Crystal	Space group	Case	Theory	Remark	Result	lab value
B2 IrSc	Pm-3m, No. 221	-	vdW-DF3-opt2	-	net spin moment 0.00 μB per atom	-
CaMn2O4	Pbcm	-	HSE06+D3	-	Mn spin moment 3.25 μB	ordered moment 3.6 μB (orthorhombic, for Mn, 4.2 K)
cubic YbB6	Pm-3m, No. 221	-	rev-vdW-DF2	-	ΔHf -0.41 eV per atom	-
cubic BAs	F-43m, No. 216	single point on the r2SCAN geometry	G0W0 and the Wannier-Mott model, for the lowest exciton, which may be dark or indirect	estimated for the indirect exciton, with the direct one at 4.27 eV, and with the binding by the Wannier–Mott model	calculated Eg,opt 2.05 eV	band gap 1.82 eV (cubic (zinc blende), single crystal, 300 K, UV-visible absorption)
GdB6	Pm-3m	on the r2SCAN structure	HISS	-	calculated VBM–CBM gap 0.00 eV	-
α-GeS	-	after r2SCAN+rVV10 structural relaxation	HSE06 hybrid DFT	on the structure from r²SCAN+rVV10	electronic part of the relative permittivity (εel) 10.2	electronic permittivity 14.8 (along c)
monoclinic MnCoNiLi3O6	C2, No. 5	-	RPBE	without LO-TO splitting	ω_max(Γ) 551 cm^-1	-
ScAu	Pm-3m	-	DFT-LDA	-	ΔHf -0.86 eV per atom	formation enthalpy -152 kJ/mol
MgCaSiO4 olivine	-	-	r2SCAN0	-	calculated VBM–CBM gap 7.75 eV	-
cubic C	Fd-3m, No. 227	-	r2SCAN+D3	-	frequency of the q = 0 transverse optical mode 1332 cm^-1; ωLO(Γ) 1332 cm^-1	zone-centre TO phonon 1332 cm⁻¹ (diamond, first-order Raman shift), zone-centre LO phonon 1335 cm⁻¹ (diamond)
calcite (CaCO3)	-	-	HSE06+D3	-	calculated minimum direct energy gap 7.38 eV	-
half-Heusler NiTiSb	-	-	GGA-PBE	-	unit cell dimension a 5.953 Å	a = 5.878 Å (diffraction)
orthorhombic Nb2Sr2O7	Cmc21, No. 36	-	DFT-LDA	-	mean atomic volume 13.3 A^3/atom	volume 13.58 Å³/atom (diffraction)
PdH	Fm-3m	-	revTPSS	-	mean atomic volume 8.5 A^3/atom	volume 8.12 Å³/atom (diffraction)
cubic W2ZrO8	P213, No. 198	-	optB86b-vdW	-	unit cell dimension a 9.236 Å	a = 9.155 Å (diffraction)
HfAu	P4/nmm	-	HSEsol	-	ΔHf -0.58 eV per atom	-